We ran HSE on RbAgS in P-6m2, #187 and found that its theoretical smallest valence-to-conduction band separation at the same k-point is 1.41 eV.

We ran HSE on M'-gadolinium orthotantalate and found that its theoretical smallest valence-to-conduction band separation at the same k-point is 6.08 eV.

We ran HSE on Na2SrGeSe4 in I-42m, #121 and found that its theoretical smallest valence-to-conduction band separation at the same k-point is 2.65 eV.

When Tl2Ca3(CN2)4 in P-3m1, #164 is calculated with HSE, the theoretical smallest valence-to-conduction band separation at the same k-point is 3.04 eV.

We ran GGA-PBE on BaB4O7 (barium tetraborate) in C2, #5 and found that its theoretical smallest valence-to-conduction band separation at the same k-point is 6.87 eV.

We ran HSE on KTlRuCl4 in I4mm and found that its theoretical smallest valence-to-conduction band separation at the same k-point is 2.02 eV.

In experiments on CaLu2S4 (Pnma), the density is 5.41 g/cm³ (orthorhombic). We ran HSE on CaLu2S4 in Pnma, #62 and found that its theoretical smallest valence-to-conduction band separation at the same k-point is 2.66 eV, its crystal density is 5.22 g/cm^3 and its E_hull (compound itself excluded from the hull) is 75 meV per atom.

We ran r²SCAN on Li2Ba(O2)2 in I-42d, #122 and found that its theoretical smallest valence-to-conduction band separation at the same k-point is 4.15 eV.

We ran r2SCAN+rVV10 on Tl2WO4 in C2 and found that its theoretical smallest valence-to-conduction band separation at the same k-point is 3.72 eV.

We ran HSE on K2YScSe4 in R-3m, #166 and found that its theoretical smallest valence-to-conduction band separation at the same k-point is 3.15 eV.

We ran HSE on VReO6 in Cm, #8 and found that its theoretical smallest valence-to-conduction band separation at the same k-point is 2.90 eV.

We ran HSE on CaBiBr2 in R-3m and found that its theoretical smallest valence-to-conduction band separation at the same k-point is 1.10 eV.

We ran HSE on CdBeTe2 in I-42d, #122 and found that its theoretical smallest valence-to-conduction band separation at the same k-point is 2.67 eV.

When Rb2SnI in I-42m, #121 is calculated with HSE, the theoretical smallest valence-to-conduction band separation at the same k-point is 1.71 eV.

In experiments on MgGa2Se4 (I-4), the band gap is 2.96 eV (defect chalcopyrite-like, tetragonal, powder, 300 K, UV-Vis-NIR diffuse reflectance). When defect chalcopyrite magnesium gallium selenide is calculated with HSE, the theoretical smallest valence-to-conduction band separation at the same k-point is 2.91 eV.

We ran r2SCAN+U on Fe8O9 in R-3, #148 and found that its theoretical smallest valence-to-conduction band separation at the same k-point is 1.55 eV.

When SrZn2OS2 in Pmn2_1, #31 is calculated with HSE, the theoretical smallest valence-to-conduction band separation at the same k-point is 3.51 eV and the crystal density is 4.14 g/cm^3.

We ran r2SCANh on CuZn2GaSe4 in I-4 and found that its theoretical smallest valence-to-conduction band separation at the same k-point is 1.61 eV, its crystal density is 5.42 g/cm^3 and its E_hull (compound itself excluded from the hull) is 6 meV per atom.

We ran HSE on LiPbBr3 in Pnma, #62 and found that its theoretical smallest valence-to-conduction band separation at the same k-point is 4.04 eV.

We ran HSE on AlOCl (aluminum chloride oxide) in Pca2_1, #29 and found that its theoretical smallest valence-to-conduction band separation at the same k-point is 5.62 eV.

We ran r2SCAN+rVV10 on K2PtTe2 in Immm, #71 and found that its theoretical smallest valence-to-conduction band separation at the same k-point is 1.57 eV.

When I5Br2Cl in P1 is calculated with HSE, the theoretical smallest valence-to-conduction band separation at the same k-point is 2.04 eV.

We ran r²SCAN on Cs2Ni(PO4)(OH) in P2_1/m, #11 and found that its theoretical smallest valence-to-conduction band separation at the same k-point is 2.65 eV.

When Ba2SrHf2O7 in I4/mmm, #139 is calculated with r2SCANh, the theoretical smallest valence-to-conduction band separation at the same k-point is 5.10 eV, the theoretical band gap in the presence of spin-orbit coupling is 4.96 eV, the crystal density is 7.44 g/cm^3 and the E_hull (compound itself excluded from the hull) is 37 meV per atom.

Measurements on BiOF (P4/nmm) find a band gap of 3.6 eV (matlockite (PbFCl) type). We ran r2SCAN+D4 on zavaritskite (bismuthyl fluoride) and found that its theoretical smallest valence-to-conduction band separation at the same k-point is 3.79 eV.

When Pb2VF6 in Fm-3m, #225 is calculated with HSE, the theoretical smallest valence-to-conduction band separation at the same k-point is 0.08 eV.

We ran HSE on KC2N3 in R3 and found that its theoretical smallest valence-to-conduction band separation at the same k-point is 3.60 eV.

When CoFeO2 in I4_1/amd, #141 is calculated with r2SCAN+U, the theoretical smallest valence-to-conduction band separation at the same k-point is 1.71 eV.

When CsInTe2 in I4/mcm, #140 is calculated with HSE, the theoretical smallest valence-to-conduction band separation at the same k-point is 2.43 eV.

When Cs2BeAs2 in C2/c, #15 is calculated with HSEsol, the theoretical smallest valence-to-conduction band separation at the same k-point is 1.38 eV and the crystal density is 4.55 g/cm^3.

We ran HSE on BeTiN2 in P3m1, #156 and found that its theoretical smallest valence-to-conduction band separation at the same k-point is 3.02 eV.

When MgHfF6 in Fm-3m is calculated with PBE0, the theoretical smallest valence-to-conduction band separation at the same k-point is 10.48 eV and the crystal density is 4.14 g/cm^3.